DFT results

YPdAl₅ (space group P4/mmm), -1% uniaxial strain along [100]
functional: DFT (LDA)
electronic DOS in a window of about ±0.2 eV centered on the Fermi energy: 0.322 states/eV per atom

Li₂NbVS₄ (space group P6̄m2)
functional: SevenNet-0 (machine-learned potential)
second-order elastic constant C44: 23.12 GPa
νH: 0.300
longitudinal wave speed cL in a polycrystal: 5.343 km s⁻¹
isotropic aggregate VS: 2.855 km s⁻¹
Debye temperature from elastic wave velocities: 382.5 K

lutetium sulfide (Lu₂S₃) (space group R3̄m)
functional: rev-vdW-DF2
atomic volume: 24.8 Å³/atom

Bi2O2Se (space group I4/mmm)
functional: DFT-PBEsol
atomic volume: 18.2 Å³/atom
measured: volume = 18.49 Å³/atom (diffraction)

Ta₄VFe (space group C2/m)
functional: DFT (r2SCAN)
remark: doubtful
crystal density: 14.36 g/cm3
mean nearest-neighbour distance: 2.689 Å
lattice parameter along the a axis: 10.17 Å
unit-cell parameter b: 3.165 Å
cell parameter along the c axis: 6.297 Å
β (conventional cell): 108.5 degrees

mercurous fluoride (HgF) (space group I4/mmm)
functional: HLE17
directional harmonic mean hole mass ⟨1/mh*⟩⁻¹: 4.077 m₀

HfTe (space group P4/nmm), +3.6% biaxial strain in the (001) plane, other dimensions held
functional: rSCAN
remark: doubtful
avg. Fermi velocity vF: 2.750 10⁵ m/s

BaLaNS (space group Pca21)
functional: AM05
directional harmonic mean hole mass ⟨1/mh*⟩⁻¹: 1.861 m₀

CaPbTeO₆ (space group P312), on the lattice of SrPbTeO6
functional: hybrid DFT (HSE06)
theoretical bandgap energy: 3.28 eV

TaMnIr₂ (space group Pmmm), at 6 GPa
functional: MGGAC
remark: not the ground state
electronic DOS in a window of about ±0.4 eV centered on the Fermi energy: 0.638 states/eV per atom
largest on-site spin moment: 3.116 μB

cadmium sulfide (CdS) (space group R3m)
functional: PET-OMat-S (machine-learned potential)
compression modulus: 53 GPa
measured: CdS (hexagonal, P63mc): bulk modulus = 59 GPa (293 K, polycrystal average from single-crystal data)

TiVCr2N4 (space group Pmm2), at 4.5 GPa
functional: DFT-PBEsol
remark: doubtful
net magnetization: 0.41 μB per atom

HfMoS₂Te₂ (space group P6̄m2)
functional: DFT (LDA)
remark: doubtful: it includes the strain energy of another functional's geometry
formation enthalpy: -0.90 eV atom⁻¹

ZrTi3S8 (space group R-3m)
functional: HSE06+D3(BJ)
compression modulus: 49 GPa

MgTi₃C (space group Pm3̄m)
functional: DFT-PBEsol
atomic volume: 15.0 Å³/atom

C₄H₉NO₂Se (space group P1̄), -0.5% uniaxial strain along [010]
functional: HSE06+D3(BJ)
remark: doubtful
effective mass of electrons: 1.94 m₀

FeCo₃Pd₄Ni₆ (space group Pm)
functional: r²SCAN+rVV10
net magnetization: 1.05 μB per atom

Mo2Ta2S3Te5 (space group P3m1)
functional: rVV10
formation enthalpy: -0.45 eV atom⁻¹

Sr2PtCd (space group R3m)
functional: hybrid DFT (HSE06)
remark: doubtful
avg. Fermi velocity vF: 5.443 10⁵ m/s

Ce₂CuO₄ (space group I4/mmm)
functional: DFT-PBEsol
second-order elastic constant C13: 79.50 GPa
second-order elastic constant C33: 258.4 GPa
second-order elastic constant C44: 40.55 GPa
largest on-site spin moment: 0.568 μB
νH: 0.317
longitudinal wave speed cL in a polycrystal: 5.745 km s⁻¹

Mg₂PN₃ (space group Cmc2₁), -0.75% uniaxial strain along [001]
functional: hybrid DFT (HSE06)
lattice parameter along the a axis: 9.716 Å
unit-cell parameter b: 5.655 Å
cell parameter along the c axis: 4.657 Å
crystal density: 3.156 g/cm3
mean nearest-neighbour distance: 1.775 Å
shortest Mg–X distance (X in the first shell): 2.071 Å
measured: Mg2PN3 (Cmc21): a = 9.705 Å (powder X-ray diffraction, on the paper's own axes)

cubic sodium niobate, at 2 GPa
functional: DFT (r2SCAN)
theoretical bandgap energy: 2.11 eV
measured: NaNbO3 (cubic perovskite, Pm-3m) at ambient pressure: band gap = 3.29 eV

niobium monoboride (NbB) (space group Pnma)
functional: RPA@r²SCAN
formation enthalpy: -0.83 eV atom⁻¹

ordered Hf₀.₅Ti₁.₅SiC₃ (space group P3m1)
functional: B3PW91
theoretical min. direct gap: 1.897 eV